DFT results

Crystal & Symmetry & System & Theory & Remark & Result & experiment \\
\hline
VSe$_{2}$ & - & free-standing 2D crystal & HSEsol & doubtful: this k-mesh is coarse for a metal & work function φ 5.1 eV & - \\
WV$_{2}$MoO$_{10}$ & P$\bar{4}$, tetragonal & - & r²SCAN & - & atomic volume 13 Å3/atom & - \\
Cd$_{3}$Hg$_{3}$Se$_{2}$Te$_{4}$ & P3m1, trigonal & - & Stillinger-Weber (force field) & - & min. optical phonon freq. at Γ (imag. as negative) 22.36 cm-1 & - \\
Sr2FeVO6 & P4/mmm & at 8 GPa & GGA-PBEsol & - & a-axis length 3.765 angstrom; lattice parameter c 7.473 angstrom; density 5.925 g cm⁻³; average nearest-neighbour interatomic distance 2.012 angstrom; shortest O–neighbor distance in the first coordination shell 1.833 angstrom; longest O–X distance (X = first-shell neighbor) 1.904 angstrom & - \\
Sn$_{2}$HfGeSi$_{2}$N$_{8}$ & Pm, monoclinic & +1.6% biaxial strain in the (001) plane & r²SCAN & - & calculated electronic band gap 2.1 eV & - \\
MgGe$_{3}$O$_{7}$ & C2, monoclinic & - & GGA-PBEsol & - & E$_{form}$ -1.9 eV/atom & - \\
MoV$_{3}$Se$_{8}$ & C2/m, monoclinic & - & GGA-PBEsol & - & D(E) averaged from about 0.4 eV below to about 0.4 eV above E$_{F}$ 0.616 states/eV per atom; spin polarization around the Fermi energy 4.13 %; largest local spin magnetic moment μ$_{spin}$ 1.062 Bohr magnetons & - \\
BeBrCl & Pbam, orthorhombic & -3% uniaxial strain along [001], other dimensions held & PBE+D3(BJ) & - & min. optical phonon freq. at Γ (imag. as negative) 36.20 cm-1; one-third of the trace of the high-frequency dielectric tensor 2.914; n$_{∞}$ (orientational average) 1.707 & - \\
CdCoF4 & Cmmm & - & HSE & - & magnetization M 0.5 μB/atom & - \\
ordered CdS$_{0.5}$Se$_{0.5}$ & P$\bar{4}$m2, tetragonal & - & PET-OMat-S (machine-learned potential) & without LO-TO splitting & highest Γ-point phonon frequency 235 cm-1 & - \\
PdFe & P$\bar{3}$m1, trigonal & - & DFT-LDA & - & magnetization M 1.5 μB/atom & Fe0.5Pd0.5 (alloy, Fm-3m): saturation moment per atom 1.586 μB \\
Co$_{2}$Cu$_{3}$ & R$\bar{3}$m, rhombohedral & - & DFT-LDA & - & magnetization M 0.6 μB/atom & - \\
W4SSe7 & Pm & -0.5% biaxial strain in the (001) plane & GFN1-xTB (tight binding) & - & calculated smallest valence-to-conduction band gap at the same k-point 1.474 eV & - \\
Ge2V2Te5 & P3m1 & - & GGA-PBEsol & doubtful: it includes the strain energy of another functional's geometry & E$_{form}$ -0.1 eV/atom & - \\
CaBe2Ge2-type LaIr$_{2}$Si$_{2}$ & - & - & r²SCAN & doubtful & D(E) averaged from about 0.2 eV below to about 0.2 eV above E$_{F}$ 0.556 states/eV per atom & - \\
L10 NiCu & P4/mmm & -2.4% biaxial strain in the (001) plane & GGA-PBEsol & without LO-TO splitting & highest Γ-point phonon frequency 291 cm-1 & - \\
W3MoSe8 & P-6m2 & +0.5% biaxial strain in the (0001) plane & PBE+D3(BJ) & - & atomic volume 20 Å3/atom & - \\
TiSn$_{2}$SiO$_{8}$ & P3m1, trigonal & at 3 GPa & HSEsol & - & calculated electronic band gap 5.1 eV & - \\
ordered Sc$_{2}$Te$_{1.5}$Se$_{1.5}$ & - & free-standing 2D crystal & GGA-PBEsol & - & ionization energy 5.6 eV & - \\
PtTe$_{2}$ & P$\bar{3}$m1, trigonal & - & SCAN & - & D(E) averaged from about 0.2 eV below to about 0.2 eV above E$_{F}$ 0.393 states/eV per atom & - \\
RuNiAl$_{2}$ & P4/mmm, tetragonal & - & GGA-PBEsol & - & atomic volume 13 Å3/atom & - \\
SnPd3 & Pm-3m & on the lattice of CoPd3 & GGA-PBEsol & - & Poisson's ratio ν$_{H}$ in the Hill approximation 0.351; v$_{L}$ (polycrystal) 6.170 km s⁻¹; polycrystalline transverse sound velocity 2.955 km s⁻¹; elastic Debye temperature θ$_{D}$ 413.4 K & - \\
Mg4HfSiO8 & C2/m & - & GLLB-SC & - & calculated smallest valence-to-conduction band gap at the same k-point 6.883 eV & - \\
VSnSb & Fddd, orthorhombic & - & GGA-PBE & - & largest local spin magnetic moment μ$_{spin}$ 0.000 Bohr magnetons & - \\